Computed values

Calculations on Ca$_{2}$NH (space group P$\bar{3}$m1, #164) with DFT-PBEsol yield a formation energy of -0.81 eV/atom.
With r2SCANh+SOC, we obtain for GaSbO4 (space group C2/m) a calculated smallest direct gap of 3.269 eV.
Calculations on TiRuNiZn (space group Pmmm, #47) (using the ScRuNiZn cell parameters) with DFT-r2SCAN yield a net magnetic moment of 0.00 μB/atom.
With DFT-PBEsol, we obtain for La$_{2}$NiCuGe$_{2}$ (space group P$\bar{6}$m2, #187) a bulk modulus of 90 GPa.
Calculations on 4H-GaSe (+2% strain along the [1$\bar{1}$00] axis, no transverse cell relaxation) with rVV10 yield a lowest optical phonon at the zone centre (negative if imaginary) of 11.40 cm⁻¹.
Calculations on Ir$_{3}$NiSi$_{2}$ (space group P$\bar{4}$m2, #115) with PET-OMat-S (machine-learned potential) yield a volume of 14.5 Å³/atom.
Calculations on InGa5P3As3 (space group P3m1) with MACE-MPA-0 (machine-learned potential) yield a formation energy of -0.33 eV/atom.
With DFT-HSE06, we obtain for WH (space group P6$_{3}$/mmc, #194) (biaxially strained by -4.5% in the (0001) plane, cell otherwise fixed) a lowest optical phonon at the zone centre (negative if imaginary) of 166.5 cm⁻¹.
Calculations on Bi$_{2}$AsP$_{5}$S$_{12}$ (space group Pm, #6) with r2SCAN+D3(BJ) yield a mean distance from As to its 3 nearest neighbours of 2.454 Å and a mean distance from P to its 3 nearest neighbours of 2.254 Å.
Calculations on WO3 (space group Pm-3m) (+4.5% shear strain between [001] and [110]) with DFT (LDA) yield an energy relative to the unstrained cell of 5.905 meV/atom and a shear stress of 3.099 GPa.
With mBEEF, we obtain for ZrTaC (space group R3m, #160) (using the TiTaC cell parameters) a resistivity times mean free path, ρλ (in the basal plane) of 10.81 10⁻¹⁶ Ω m² and a resistivity times mean free path, ρλ (along c) of 8.224 10⁻¹⁶ Ω m².
With DFT-r2SCAN, we obtain for YLuAgO$_{2}$ (space group I4mm, #107) a lattice constant a of 3.863 Å, a lattice constant c of 11.76 Å, a density of 7.644 g/cm³ and a mean distance to the nearest neighbour of 2.416 Å.
With HISS, we obtain for ZnInGaSe$_{2}$STe (space group P1, #1) a calculated smallest direct gap of 2.509 eV.
With DFT (LDA), we obtain for K$_{2}$TaRuO$_{6}$ (space group Fm$\bar{3}$m, #225) (remark: doubtful: it includes the strain energy of another functional's geometry) a formation energy of -2.29 eV/atom.
With PET-MAD-S 1.6 (machine-learned potential), we obtain for roquesite (CuInS$_{2}$) ((100)-plane biaxial strain: -2%) a lowest optical phonon at the zone centre (negative if imaginary) of 62.10 cm⁻¹.
With DFT-PBEsol, we obtain for YAgTe$_{2}$ (space group P$\bar{3}$m1, #164) (remark: doubtful) a static dielectric constant of 27.7.
Experiment gives K2ZnTe2 (Ibam) a band gap of 3.0 eV (powder, optical). Calculations on K$_{2}$ZnTe$_{2}$ (space group Ibam, #72) with DFT-PBEsol yield a calculated smallest direct gap of 2.136 eV.
With optB86b-vdW+SOC, we obtain for VMn$_{2}$ (space group C2/m, #12) (remark: doubtful) a net magnetic moment of 1.11 μB/atom.
Calculations on YZrAs2 (space group R-3m) (on the lattice of YZrP2) with DFT-HSE06 yield a density of states within about 0.2 eV of the Fermi level of 0.335 states/eV per atom and a mean Fermi velocity of 7.244 10⁵ m/s.
With DFT-r2SCAN, we obtain for ordered Rb$_{0.5}$Na$_{0.5}$CdP (space group P4mm, #99) a mean electron effective mass of 0.11 m_e.
With GFN1-xTB (tight binding), we obtain for beta1-Ni$_{3}$Si (+2% strain along the [110] axis, no transverse cell relaxation) an energy relative to the unstrained cell of 2.061 meV/atom and a uniaxial stress, positive in tension of 1.372 GPa.
With PET-MAD-S 1.6 (machine-learned potential), we obtain for AgZn2AlSe3S (space group Cm) a shear modulus (Hill average) of 23.38 GPa, a Young's modulus (Hill average) of 62.10 GPa, a highest zone-centre vibration of the computed cell of 406.1 cm⁻¹, an energy of mixing from AgZn2AlSe4 and AgZn2AlS4 in the I-42m structure of 4.603 meV/atom, a Poisson's ratio (Hill average) of 0.328 and a longitudinal speed of sound in a polycrystal of 4.332 km/s.
With DFT-HSE06, we obtain for Tl$_{2}$PdCl$_{3}$Br (space group Amm2, #38) a lattice constant a of 4.333 Å, a lattice constant b of 10.55 Å, a lattice constant c of 10.21 Å, a density of 4.996 g/cm³, a mean distance to the nearest neighbour of 2.628 Å and a mean distance from Tl to its 8 nearest neighbours of 3.391 Å.
With DFT-PBEsol, we obtain for Cd3Zn3SeTe5 (space group P3m1) a bulk modulus of 46 GPa.
In the lab, LaCuO3 (P4/mmm) shows a volume of 11.59 Å³/atom (diffraction). Calculations on LaCuO3 (space group Ama2) with DFT-HSE06 yield a volume of 13.8 Å³/atom.
With EAM (force field), we obtain for Pt3CuAl2 (space group P3m1) (remark: doubtful: it relaxed to a cell whose proportions differ from the given one's by over 8%) an elastic constant C44 of 37.40 GPa, a Poisson's ratio (Hill average) of 0.373, a longitudinal speed of sound in a polycrystal of 4.160 km/s, a transverse speed of sound in a polycrystal of 1.871 km/s and an elastic Debye temperature of 257.0 K.
With WC, we obtain for NbMo3 (space group Fm-3m) a volume of 15.8 Å³/atom.
With HSE03, we obtain for Ag$_{3}$Zn$_{2}$Al (space group Cmmm, #65) a density of states within about 0.2 eV of the Fermi level of 0.173 states/eV per atom.
Calculations on Sc3AlN4 (space group I4/mmm) with DFT-r2SCAN yield a volume of 10.8 Å³/atom.
Calculations on RaSrMgMoO$_{6}$ (space group F$\bar{4}$3m, #216) with PET-MAD-S 1.6 (machine-learned potential) yield a bulk modulus of 125 GPa.
Calculations on ordered Sc$_{2}$Hf$_{0.5}$Ti$_{0.5}$In$_{3}$ (space group I4/mmm, #139) with DFT-r2SCAN yield a volume of 21.6 Å³/atom.
With DFT-HSE06, we obtain for zincblende Si$_{0.5}$Ge$_{0.5}$ (uniaxially strained by +3.6% along [001]) a lowest optical phonon at the zone centre (negative if imaginary) of 413.1 cm⁻¹.